Calculated properties

Within Boltzmann equation in the hybrid HSE06, BaCaCrF₇ (P2₁/c) (remark: without scattering by spins) is found to have a max/min LTC anisotropy at 300 K (DFT-HSE06 + BTE) of 1.26, a lowest directional lattice thermal conductivity at 300 K from the Boltzmann transport equation with HSE06 of 0.86 W/(m K) and an average lattice thermal conductivity at 300 K (HSE06) of 0.97 W/(m K).
Ga2BiP (I-42d) was studied in Boltzmann equation in the hybrid HSE06 (remark: k-mesh untested), where its max/min LTC anisotropy at 300 K (DFT-HSE06 + BTE) equals 1.23, its lowest directional lattice thermal conductivity at 300 K from the Boltzmann transport equation with HSE06 equals 10.52 W/(m K), its mean phonon thermal conductivity at 300 K from Boltzmann transport with the HSE06 hybrid functional equals 12.17 W/(m K) and its directionally averaged HSE06 κL at 300 K with 20 nm grains equals 2.06 W/(m K).
Within Boltzmann equation in the hybrid HSE06, V(PO₄)F (C2/c) (remark: without scattering by spins) is found to have a max/min LTC anisotropy at 300 K (DFT-HSE06 + BTE) of 2.36, a lowest directional lattice thermal conductivity at 300 K from the Boltzmann transport equation with HSE06 of 5.29 W/(m K), a mean phonon thermal conductivity at 300 K from Boltzmann transport with the HSE06 hybrid functional of 9.02 W/(m K) and a directionally averaged HSE06 κL at 300 K with 50 nm grains of 5.5 W/(m K).
Within Boltzmann equation in the hybrid HSE06, ordered Ta₁.₅Nb₀.₅S₃ (P6₃22) (remark: without scattering by spins, k-mesh untested) is found to have a max/min LTC anisotropy at 300 K (DFT-HSE06 + BTE) of 2.54, a lowest directional lattice thermal conductivity at 300 K from the Boltzmann transport equation with HSE06 of 16.46 W/(m K) and an average lattice thermal conductivity at 300 K (HSE06) of 33.4 W/(m K).
GeV₃O₉ (Cc) was studied in Boltzmann equation in the hybrid HSE06 (remark: without scattering by spins), where its max/min LTC anisotropy at 300 K (DFT-HSE06 + BTE) equals 1.30, its lowest directional lattice thermal conductivity at 300 K from the Boltzmann transport equation with HSE06 equals 1.84 W/(m K) and its average lattice thermal conductivity at 300 K (HSE06) equals 2.06 W/(m K).
8H-ZnS was studied in Boltzmann equation in the hybrid HSE06, where its max/min LTC anisotropy at 300 K (DFT-HSE06 + BTE) equals 1.35 and its mode-averaged phonon linewidth normalized by frequency at 300 K with the HSE06 hybrid functional equals 1.9 %.
Within Boltzmann equation in the hybrid HSE06, Gd3GaO (Pm-3m) (remark: without scattering by electrons or spins, k-mesh untested; metallic, and in good metals electrons carry most of the heat; the lattice part leaves out scattering by electrons, so may be too high) is found to have a max/min LTC anisotropy at 300 K (DFT-HSE06 + BTE) of 1.00, a lowest directional lattice thermal conductivity at 300 K from the Boltzmann transport equation with HSE06 of 4.44 W/(m K) and an average lattice thermal conductivity at 300 K (HSE06) of 4.44 W/(m K).
Cu₂Mg(PO₄)₂ (P1) was studied in Boltzmann equation in the hybrid HSE06 (remark: without scattering by spins), where its max/min LTC anisotropy at 300 K (DFT-HSE06 + BTE) equals 1.91, its lowest directional lattice thermal conductivity at 300 K from the Boltzmann transport equation with HSE06 equals 4.44 W/(m K) and its average lattice thermal conductivity at 300 K (HSE06) equals 6.54 W/(m K).
Within Boltzmann equation in the hybrid HSE06, NiV₂Te₂O₁₀ (P-1) (remark: without scattering by spins) is found to have a max/min LTC anisotropy at 300 K (DFT-HSE06 + BTE) of 1.71, a lowest directional lattice thermal conductivity at 300 K from the Boltzmann transport equation with HSE06 of 1.86 W/(m K) and a mean phonon thermal conductivity at 300 K from Boltzmann transport with the HSE06 hybrid functional of 2.70 W/(m K).
Within Boltzmann equation in the hybrid HSE06, Sr₅CaO₆ (C2/m) is found to have a max/min LTC anisotropy at 300 K (DFT-HSE06 + BTE) of 1.24, a lowest directional lattice thermal conductivity at 300 K from the Boltzmann transport equation with HSE06 of 5.27 W/(m K), a mean ratio of phonon linewidth to phonon frequency at 300 K from the Boltzmann equation with HSE06 force constants of 3.18 %, a mean phonon thermal conductivity at 300 K from Boltzmann transport with the HSE06 hybrid functional of 5.76 W/(m K) and a directionally averaged HSE06 κL at 300 K with 20 nm grains of 2.37 W/(m K).
ordered In₀.₅Al₀.₅Sb (P-4m2) was studied in Boltzmann equation in the hybrid HSE06, where its max/min LTC anisotropy at 300 K (DFT-HSE06 + BTE) equals 1.28, its lowest directional lattice thermal conductivity at 300 K from the Boltzmann transport equation with HSE06 equals 15.28 W/(m K), its mode-averaged phonon linewidth normalized by frequency at 300 K with the HSE06 hybrid functional equals 0.5 % and its mean phonon thermal conductivity at 300 K from Boltzmann transport with the HSE06 hybrid functional equals 18.17 W/(m K).
CuNi2TeO6 (P1) was studied in Boltzmann equation in the hybrid HSE06 (remark: without scattering by spins), where its max/min LTC anisotropy at 300 K (DFT-HSE06 + BTE) equals 1.43, its lowest directional lattice thermal conductivity at 300 K from the Boltzmann transport equation with HSE06 equals 5.99 W/(m K) and its average lattice thermal conductivity at 300 K (HSE06) equals 7.51 W/(m K).
Within Boltzmann equation in the hybrid HSE06, clinopyroxene CaNiGe₂O₆ (remark: without scattering by spins) is found to have a max/min LTC anisotropy at 300 K (DFT-HSE06 + BTE) of 1.70, a lowest directional lattice thermal conductivity at 300 K from the Boltzmann transport equation with HSE06 of 3.80 W/(m K) and an average lattice thermal conductivity at 300 K (HSE06) of 4.9 W/(m K).
Within Boltzmann equation in the hybrid HSE06, Sm₃Au₃Bi₄ (I-43d) is found to have a max/min LTC anisotropy at 300 K (DFT-HSE06 + BTE) of 1.00, a lowest directional lattice thermal conductivity at 300 K from the Boltzmann transport equation with HSE06 of 1.29 W/(m K), a mode-averaged phonon linewidth normalized by frequency at 300 K with the HSE06 hybrid functional of 1.5 % and a mean phonon thermal conductivity at 300 K from Boltzmann transport with the HSE06 hybrid functional of 1.29 W/(m K).
Zn₃SeS₂ (Cc) was studied in Boltzmann equation in the hybrid HSE06, where its max/min LTC anisotropy at 300 K (DFT-HSE06 + BTE) equals 1.16, its lowest directional lattice thermal conductivity at 300 K from the Boltzmann transport equation with HSE06 equals 16.46 W/(m K), its mode-averaged phonon linewidth normalized by frequency at 300 K with the HSE06 hybrid functional equals 1.5 % and its average lattice thermal conductivity at 300 K (HSE06) equals 17.8 W/(m K).
CdCoP₂O₇ (C2) was studied in Boltzmann equation in the hybrid HSE06 (remark: without scattering by spins), where its max/min LTC anisotropy at 300 K (DFT-HSE06 + BTE) equals 1.16, its lowest directional lattice thermal conductivity at 300 K from the Boltzmann transport equation with HSE06 equals 1.67 W/(m K) and its average lattice thermal conductivity at 300 K (HSE06) equals 1.78 W/(m K).
Within Boltzmann equation in the hybrid HSE06, BaGd₂S₄ (Pnma) (remark: without scattering by spins) is found to have a max/min LTC anisotropy at 300 K (DFT-HSE06 + BTE) of 2.31, a HSE06 lattice thermal conductivity along the least conductive direction at 300 K of 1.74 W/(m K) and a mean phonon thermal conductivity at 300 K from Boltzmann transport with the HSE06 hybrid functional of 2.62 W/(m K).
MgVO₃ (Cmcm) was studied in Boltzmann equation in the hybrid HSE06 (remark: without scattering by spins), where its max/min LTC anisotropy at 300 K (DFT-HSE06 + BTE) equals 1.28, its lowest directional lattice thermal conductivity at 300 K from the Boltzmann transport equation with HSE06 equals 13.22 W/(m K), its mean phonon thermal conductivity at 300 K from Boltzmann transport with the HSE06 hybrid functional equals 15.61 W/(m K) and its directionally averaged HSE06 κL at 300 K with 50 nm grains equals 7.1 W/(m K).
Within Boltzmann equation in the hybrid HSE06, Gd₆MnPo₂ (P-62m) (remark: without scattering by electrons or spins, k-mesh untested; metallic, and in good metals electrons carry most of the heat; the lattice part leaves out scattering by electrons, so may be too high) is found to have a max/min LTC anisotropy at 300 K (DFT-HSE06 + BTE) of 1.32, a lowest directional lattice thermal conductivity at 300 K from the Boltzmann transport equation with HSE06 of 1.02 W/(m K) and an average lattice thermal conductivity at 300 K (HSE06) of 1.13 W/(m K).
Within Boltzmann equation in the hybrid HSE06, CaCuF₄ (I4/mcm) (remark: without scattering by spins) is found to have a max/min LTC anisotropy at 300 K (DFT-HSE06 + BTE) of 1.13, a lowest directional lattice thermal conductivity at 300 K from the Boltzmann transport equation with HSE06 of 3.99 W/(m K) and an average lattice thermal conductivity at 300 K (HSE06) of 4.16 W/(m K).
Experiment gives Gd3GaO6 (Cmc21) a thermal conductivity of 3.2 W/(m K) (polycrystal, 98% dense, 295 K, laser flash). Gd₃GaO₆ (Cmc2₁) was studied in Boltzmann equation in the hybrid HSE06 (remark: without scattering by spins), where its max/min LTC anisotropy at 300 K (DFT-HSE06 + BTE) equals 1.65, its lowest directional lattice thermal conductivity at 300 K from the Boltzmann transport equation with HSE06 equals 3.16 W/(m K) and its average lattice thermal conductivity at 300 K (HSE06) equals 4.14 W/(m K).
When CuCrO2 (R-3m) is measured, the thermal conductivity is 5.5 W/(m K) (polycrystal, 300 K). Within Boltzmann equation in the hybrid HSE06, CuCrO₂ (P6₃/mmc) (remark: without scattering by spins) is found to have a max/min LTC anisotropy at 300 K (DFT-HSE06 + BTE) of 1.26, a lowest directional lattice thermal conductivity at 300 K from the Boltzmann transport equation with HSE06 of 70.89 W/(m K) and a mean phonon thermal conductivity at 300 K from Boltzmann transport with the HSE06 hybrid functional of 77.01 W/(m K).
Ca2BN (C2/m) was studied in Boltzmann equation in the hybrid HSE06+D3 (remark: without scattering by electrons; metallic, and in good metals electrons carry most of the heat; the lattice part leaves out scattering by electrons, so may be too high), where its max/min LTC anisotropy at 300 K (DFT-HSE06 + BTE) equals 3.77, its lowest directional lattice thermal conductivity at 300 K from the Boltzmann transport equation with HSE06 equals 4.23 W/(m K) and its average lattice thermal conductivity at 300 K (HSE06) equals 11.44 W/(m K).
Within Boltzmann equation in the hybrid HSE06, NiPdF6 (R-3) (remark: without scattering by spins) is found to have a max/min LTC anisotropy at 300 K (DFT-HSE06 + BTE) of 1.39, a lowest directional lattice thermal conductivity at 300 K from the Boltzmann transport equation with HSE06 of 9.19 W/(m K), a mean phonon thermal conductivity at 300 K from Boltzmann transport with the HSE06 hybrid functional of 10.38 W/(m K) and a directionally averaged HSE06 κL at 300 K with 20 nm grains of 4.06 W/(m K).
Within Boltzmann equation in the hybrid HSE06, GaSiO₃ (P-31m) is found to have a max/min LTC anisotropy at 300 K (DFT-HSE06 + BTE) of 1.65, a HSE06 lattice thermal conductivity along the least conductive direction at 300 K of 30.8 W/(m K), a mean ratio of phonon linewidth to phonon frequency at 300 K from the Boltzmann equation with HSE06 force constants of 0.71 % and a mean phonon thermal conductivity at 300 K from Boltzmann transport with the HSE06 hybrid functional of 44.09 W/(m K).
Within Boltzmann equation in the hybrid HSE06, mcbirneyite (Cu₃V₂O₈) (remark: without scattering by spins) is found to have a max/min LTC anisotropy at 300 K (DFT-HSE06 + BTE) of 5.26, a lowest directional lattice thermal conductivity at 300 K from the Boltzmann transport equation with HSE06 of 2.10 W/(m K) and a mean phonon thermal conductivity at 300 K from Boltzmann transport with the HSE06 hybrid functional of 6.57 W/(m K).
Within Boltzmann equation in the hybrid HSE06, CuV₂O₆ (P-1) (remark: without scattering by spins) is found to have a max/min LTC anisotropy at 300 K (DFT-HSE06 + BTE) of 2.76, a lowest directional lattice thermal conductivity at 300 K from the Boltzmann transport equation with HSE06 of 2.36 W/(m K) and an average lattice thermal conductivity at 300 K (HSE06) of 4.47 W/(m K).
Ag3V2O8 (P-1) was studied in Boltzmann equation in the hybrid HSE06 (remark: without scattering by spins, k-mesh untested), where its max/min LTC anisotropy at 300 K (DFT-HSE06 + BTE) equals 4.87, its lowest directional lattice thermal conductivity at 300 K from the Boltzmann transport equation with HSE06 equals 1.34 W/(m K) and its average lattice thermal conductivity at 300 K (HSE06) equals 4.56 W/(m K).
ordered AgGa₀.₅Al₀.₅Te₂ (I-4) was studied in Boltzmann equation in the hybrid HSE06, where its max/min LTC anisotropy at 300 K (DFT-HSE06 + BTE) equals 1.04, its lowest directional lattice thermal conductivity at 300 K from the Boltzmann transport equation with HSE06 equals 1.95 W/(m K), its mean ratio of phonon linewidth to phonon frequency at 300 K from the Boltzmann equation with HSE06 force constants equals 2.36 % and its average lattice thermal conductivity at 300 K (HSE06) equals 2 W/(m K).
NiGeO2 (P1) was studied in Boltzmann equation in the hybrid HSE06 (remark: without scattering by spins), where its max/min LTC anisotropy at 300 K (DFT-HSE06 + BTE) equals 2.62, its lowest directional lattice thermal conductivity at 300 K from the Boltzmann transport equation with HSE06 equals 2.21 W/(m K) and its average lattice thermal conductivity at 300 K (HSE06) equals 3.9 W/(m K).
Within Boltzmann equation in the hybrid HSE06, CoAl₂O₄ spinel (remark: without scattering by spins) is found to have a max/min LTC anisotropy at 300 K (DFT-HSE06 + BTE) of 1.00, a lowest directional lattice thermal conductivity at 300 K from the Boltzmann transport equation with HSE06 of 30.96 W/(m K) and an average lattice thermal conductivity at 300 K (HSE06) of 30.96 W/(m K).
Measurements on Ag3Ge5P6 (I-43m) find a thermal conductivity of 1.2 W/(m K) (300 K, lattice part, approximate value). Within Boltzmann equation in the hybrid HSE06, Ag₃Ge₅P₆ (I-43m) is found to have a max/min LTC anisotropy at 300 K (DFT-HSE06 + BTE) of 1.00, a lowest directional lattice thermal conductivity at 300 K from the Boltzmann transport equation with HSE06 of 0.73 W/(m K), a mode-averaged phonon linewidth normalized by frequency at 300 K with the HSE06 hybrid functional of 5.8 % and a mean phonon thermal conductivity at 300 K from Boltzmann transport with the HSE06 hybrid functional of 0.73 W/(m K).